CsNdCdTe3 (Cmcm): calculated and measured properties

Density: measured: 5.596 g/cm³ (orthorhombic, calculated from X-ray cell) | calculated: HSE06+D3 5.91 g/cm³; r2SCAN 5.35 g/cm³; r²SCAN+rVV10 5.58 g/cm³
Volume: measured: 38.20 Å³/atom (293 K, diffraction) | calculated: r2SCAN 39.93 Å³/atom; HSE06+D3 36.16 Å³/atom; r²SCAN+rVV10 38.33 Å³/atom